Simulation summary

Q: What does N12 give for Zn₂Pb₂As₃P (C2, monoclinic)?
A: The volume per atom is 25.7 Å³ per atom.

Q: What does DFT-PBEsol give for Ti2Ta2Nb2C3 (C2/m)?
A: The volume per atom is 13.4 Å³ per atom.

Experiment gives YbBi2O4I (P4/mmm) a volume of 17.92 Å³/atom (diffraction).
Q: What does MACE-MPA-0 (machine-learned potential) give for YbBi₂O₄I (P4/mmm, tetragonal)?
A: The volume per atom is 19.6 Å³ per atom.

Q: What does DFT-PBEsol give for YCu₂BiO₂Se₂ (Cm, monoclinic)?
A: The volume per atom is 16.3 Å³ per atom.

Task: estimate the DFT-PBEsol result for Nb7Ge (I4/mmm).
Answer: volume per atom 17.1 Å³ per atom

Q: What does DFT-r2SCAN give for CoHfF6 (R-3) (remark: doubtful: the cell isn't fully relaxed)?
A: The volume per atom is 15.9 Å³ per atom.

As measured, unstrained ReSTe (F-43m) has a volume of 21.11 Å³/atom (296 K, diffraction).
Task: estimate the DFT-r2SCAN result for ReSTe (F4̄3m, cubic) (under biaxial strain of +3% in the (111) plane).
Answer: volume per atom 22.6 Å³ per atom

Q: What does DFT-PBEsol give for UCuP2 (I4/mmm) (+1.5% biaxial strain in the (001) plane)?
A: The volume per atom is 15.9 Å³ per atom.

Q: What does DFT-HSE06 give for Ca₂TeF₂ (P3̄m1, trigonal)?
A: The volume per atom is 21.1 Å³ per atom.

Q: What does DFT-PBEsol give for Cd3Mg2Se5 (Imm2)?
A: The volume per atom is 27.4 Å³ per atom.

Q: What does rVV10 give for Sn₂SiPTe₂ (P4̄m2, tetragonal)?
A: The volume per atom is 26.6 Å³ per atom.

In the lab, NpCuPO (P4/nmm) shows a volume of 14.57 Å³/atom (100 K, diffraction).
Task: estimate the DFT (LDA) result for NpCuPO (P4/nmm, tetragonal).
Answer: volume per atom 13.6 Å³ per atom

Q: What does PET-OMAD-S (machine-learned potential) give for Ag₅Cu₃ (I4mm, tetragonal)?
A: The volume per atom is 14.7 Å³ per atom.

Task: estimate the PET-OMat-S (machine-learned potential) result for Ti₃Cr₂C₂N₃ (I4mm, tetragonal) (at 8 GPa).
Answer: volume per atom 9.1 Å³ per atom

Q: What does DFT-HSE06 give for NiSn₈ (P6̄2m, hexagonal)?
A: The volume per atom is 25.3 Å³ per atom.

Q: What does DFT-r2SCAN give for FeCoPd₄Ni₁₀ (C2/m, monoclinic) (-1% [010] uniaxial strain)?
A: The volume per atom is 11.9 Å³ per atom.